First-principles data

With BEEF-vdW, we obtain for Lu8AsP3Sb4 (I4/mmm) a N(E) within ~0.4 eV of E_F of 0.123 states/eV per atom.
With DFT (r2SCAN), we obtain for K5H4F (R-3m) a unit-cell parameter a of 3.937 Å, a c of 48.22 Å, a crystallographic density D_x of 1.681 g cm⁻³ and an average distance from each atom to its closest neighbor of 2.775 Å.
Calculations on PtV2Ge4 (R-3m) with MACE-MPA-0 (machine-learned potential) yield a V/N of 17 Å^3/atom.
With WC, we obtain for ZnMg3Se2Te2 (Pmm2, No. 25) an electron effective mass m* of 0.16 m0.
Calculations on HgCsNO3Cl2 (P6_3/mmc, No. 194) (+1% biaxial strain in the (10-10) plane, other dimensions held) with LAK yield a calculated E_gap of 3.5 eV. Experimentally, unstrained HgCsNO3Cl2 (P63/mmc) has a band gap of 3.1 eV.
With TM, we obtain for Pt2GaS3 (Cm) a N(E) within ~0.4 eV of E_F of 0.319 states/eV per atom.
Calculations on CrLa2MgO6 (R-3, No. 148) (-0.8% biaxial strain in the (0001) plane) with DFT (PBEsol) yield a N(E) within ~0.2 eV of E_F of 0.517 states/eV per atom, a spin polarisation near the Fermi level of 100 %, a largest local spin magnetic moment μ_spin of 1.853 μB, an E(ε) − E(0) of 1.672 meV/atom and an average in-plane stress (σ_xx + σ_yy)/2 (tensile > 0) of -2.692 GPa.
With MACE-MPA-0 (machine-learned potential), we obtain for AgNi2AlTe4 (I-42m) an E_form of -0.2 eV per atom.
With rev-vdW-DF2, we obtain for orthorhombic zinc tin nitride (Pna2_1, No. 33) a V/N of 14 Å^3/atom.
Calculations on C13H10N4S5 (C2, No. 5) with r2SCAN+D3(BJ)-ATM yield a calculated E_gap of 0.7 eV.
Calculations on SnRh4Y2Mg2Si3 (C2/m, No. 12) (P-1 order with 46% unlike pairs) with MACE-MPA-0 (machine-learned potential) yield a bulk modulus of 103 GPa.
Calculations on NiGeO3 (Cmcm, No. 63) with DFT (PBEsol) yield an E_form of -1.1 eV per atom.
Calculations on Y2SrSe4 (P2/m, No. 10) with hybrid DFT (HSE06) yield a crystallographic density D_x of 4.551 g cm⁻³, an average distance from each atom to its closest neighbor of 2.878 Å, a unit-cell parameter a of 7.044 Å, a b of 4.175 Å, a c of 7.558 Å and a lattice angle β of the conventional cell of 107.4 °. Experimentally, Y2SrSe4 (CaFe2O4 type, Pnma) has a density of 5 g/cm³ (X-ray density).
Calculations on Ir2FeAg (Fm-3m, No. 225) with hybrid DFT (HSE06) yield a N(E) within ~0.2 eV of E_F of 0.496 states/eV per atom, a spin polarisation near the Fermi level of -48.13 % and a largest local spin magnetic moment μ_spin of 3.509 μB.
With DFT (r2SCAN), we obtain for Ca2H3Br (P-3m1, No. 164) (+0.8% uniaxial strain along [0001]) an E(ε) − E(0) of 0.188 meV/atom and an applied uniaxial stress (σ > 0 for tension) of 0.670 GPa.
Calculations on Al2Au2Mg2Sr (R-3m, No. 166) with DFT (PBEsol) yield an E_form of -0.5 eV per atom.